Calculated properties

We ran GGA-PBEsol on intermetallic Hf4Ru3Co (Pmmm, no. 47) ((001) plane strained biaxially by -0.5%) and found that its volume is 16.0 Å^3/atom. When intermetallic IrIn2 (Fddd, no. 70) is calculated with vdW-DF3-opt1, the volume is 19.8 Å^3/atom. When Sc3RuCoAl3Ga (Pm, no. 6) (Pm configuration, 33% heteroatomic pairs) is calculated with r²SCAN, the volume is 16.7 Å^3/atom. When Nb2MoO8 (Cmm2) (at 2.5 GPa) is calculated with r²SCAN, the volume is 13.8 Å^3/atom. When Mo6MnFeAl4C4 (Cm, no. 8) (uniaxial [010] strain of +0.8%) is calculated with GGA-PBEsol, the volume is 12.5 Å^3/atom. We ran OFR2 on AuAg6 (R-3m) (at 2.5 GPa) and found that its volume is 16.6 Å^3/atom. We ran HSE06 on iridium monosilicide (P21/c, no. 14) and found that its volume is 13.6 Å^3/atom. In experiments on IrSi (Pnma), the volume is 13.99 Å³/atom (diffraction). We ran HISS+SOC on β-WB (Cmcm) (-0.8% uniaxial strain along [010]) and found that its volume is 10.1 Å^3/atom. Experimentally, unstrained WB (I41/amd) has a volume of 10.27 Å³/atom (diffraction). When HfMoSe4 (P-3m1) is calculated with rVV10, the volume is 23.3 Å^3/atom. We ran r²SCAN on W2MoSi2 (P4/mbm) and found that its volume is 14.3 Å^3/atom. We ran EAM (force field) on CoPtNi4 (Pm) and found that its volume is 11.3 Å^3/atom. We ran r²SCAN on the strontium yttrium gold selenide SrYAuSe3 (Cmcm, no. 63) and found that its volume is 25.5 Å^3/atom. When La3CuSnSe7 (P63) (+1% biaxial strain in the (0001) plane) is calculated with r²SCAN, the volume is 26.9 Å^3/atom. We ran r²SCAN on In8As3Sb5 (C222) (-1.6% uniaxial strain along [100]) and found that its volume is 25.6 Å^3/atom. When Cu2ZnGeTe4 (I-4, no. 82) is calculated with MACE-MPA-0+D3(BJ) (machine-learned potential), the volume is 27.0 Å^3/atom. When C8H6BrN3O2 (P-1, no. 2) ((001) plane strained biaxially by -2.4%) is calculated with r2SCAN+D3(BJ), the volume is 10.3 Å^3/atom. In experiments on unstrained C8H6BrN3O2 (P-1), the volume is 11.27 Å³/atom (298 K, diffraction).